DFT results

calcium dioxide (0 1 0) (C2/c, No. 15) (film thickness 8.9 Å) was studied in DFT-LDA, where its electron affinity (EA) equals 1.68 eV.
Within MS0, a neutral Pt monovacancy in MoPtNi4 (F-43m, No. 216) (24-site supercell, all Δμ = 0 relative to the elemental phases) (remark: doubtful: it includes the strain energy of another functional's geometry) is found to have a formation energy of 3.11 eV.
Within BLYP, a neutral Fe monovacancy in MnRuFeAl (R3m, No. 160) (32-atom supercell) (remark: doubtful: the average over energy may be far from the value at the Fermi level itself, and can even change the other way) is found to have a density of states N(E) averaged over approximately EF ± 0.4 eV of 0.750 states/eV per atom.
Within HSEsol, VNiGe (0 1 0) (Pnma, No. 62) (film thickness 7.2 Å) is found to have a calculated band-gap energy of 0.00 eV.
Cs2Mg2Zn6As3P3 (C2) was studied in mBJ, where its directionally averaged hole effective mass (harmonic mean) equals 0.485 m₀.
Pd2NiAu (P4/mmm, No. 123) was studied in DFT (r2SCAN), where its a-axis length equals 2.826 Å and its lattice parameter c equals 7.306 Å.
Within DFT (PBEsol), Au3Cu3Ga (P6_3/m, No. 176) is found to have a wavenumber of the lowest-lying optical phonon at the Brillouin zone centre (negative if imaginary) of 55.01 cm^-1.
A neutral Ru-on-Nb antisite in Nb2RuIr9 (P4/mmm, No. 123) (48-atom supercell) was studied in hybrid DFT (HSE06), where its density of states N(E) averaged over approximately EF ± 0.4 eV equals 0.542 states/eV per atom.
Within hybrid DFT (HSE06), LaPdSi (I4_1md, No. 109) is found to have a density of states N(E) averaged over approximately EF ± 0.2 eV of 0.462 states/eV per atom.
Within hybrid DFT (HSE06), a Cd substitutional on In in Ca3Pt8In (R3m, No. 160) (on 1 of 4 sublattice sites) is found to have a density of states N(E) averaged over approximately EF ± 0.4 eV of 0.384 states/eV per atom.
Within DFT (r2SCAN), Sc4RuZnGa2 (R-3m, No. 166) is found to have an a-axis length of 4.662 Å and a lattice parameter c of 22.78 Å.
P substituting for O (next to 2 Pt and 1 Ti) in TiPtO4 (I41md) (1 in 24) was studied in DFT-LDA (remark: doubtful: it includes the strain energy of another functional's geometry), where its substitutional energy equals 4.07 eV.
An Ir substitutional on Co in TaCoCuAl (P4mm, No. 99) (on 1 of 8 sublattice sites) was studied in r2SCAN+rVV10, where its substitutional energy equals -0.98 eV.
A neutral La vacancy (12-fold site) in La2Zn2In3 (P21/m) (28-atom cell, from the pure elements) was studied in r2SCAN+SOC (remark: doubtful: it includes the strain energy of another functional's geometry), where its formation energy equals 3.71 eV.
Within HISS, a neutral Se monovacancy (next to 1 Ga and 3 Mn) in Mn3GaVSe8 (R3m, No. 160) (26-atom supercell) is found to have a net spin magnetization integrated over the cell of 26 μ_B and a largest local magnetic moment (spin contribution) of 4.244 μ_B.
A (001)-oriented slab of Mg4PdBi (thickness ≈ 10 Å, indices referred to the ordered cell, Zn substituted for the outermost Mg) was studied in HISS+SOC, where its E_vac − EF equals 3.85 eV.
Ga3Al2N2P3 (0 1 0) (Cm, No. 8) (film thickness 7.1 Å) was studied in HISS, where its calculated Eg^dir equals 2.880 eV.
Within DFT (r2SCAN), Mg3Y2Co2 (1 0 0) (Cmmm, No. 65) (film thickness 5.6 Å) (remark: doubtful: it includes the strain energy of another functional's geometry) is found to have a γ_surf of 1.23 J/m^2.
A 2D sheet of Hf2S3Se (Pm, No. 6) (4-layer) was studied in optB88-vdW, where its calculated band-gap energy equals 0.88 eV.
A Pd substitutional on Pt in Cr3Si-type Mo3Pt (on 1 of 8 sublattice sites) was studied in r2SCAN+SOC, where its substitutional energy equals 0.83 eV.
Within DFT (r2SCAN), the (001) surface of Ta3GeSi5 (C2) (13.2 Å film) is found to have a mean NN distance of 2.540 Å, a height difference between the highest and lowest nuclei in the film of 11.62 Å and a min. internuclear distance of 2.441 Å.
An Y substitutional on Tb in TbCu4In (F-43m, No. 216) (on 1 of 4 sublattice sites) was studied in DFT (r2SCAN), where its density of states N(E) averaged over approximately EF ± 0.4 eV equals 0.267 states/eV per atom, its electron spin polarization in an energy window around EF equals -39.12 %, its net spin magnetization integrated over the cell equals 18.04 μ_B and its largest local magnetic moment (spin contribution) equals 5.850 μ_B.
MgHf3Pt2 (Pmc2_1, No. 26) was studied in MS1 (remark: doubtful: it includes the strain energy of another functional's geometry), where its E_form equals -0.83 eV per atom.
Within HSEsol, the (110) surface of PbBiO2Cl (Cmcm) (15.3 Å film) is found to have a calculated Eg^dir of 3.213 eV. In experiments on PbBiO2Cl (Cmcm), the optical gap is 2.45 eV (at an unstated temperature, by diffuse reflectance, on a powder).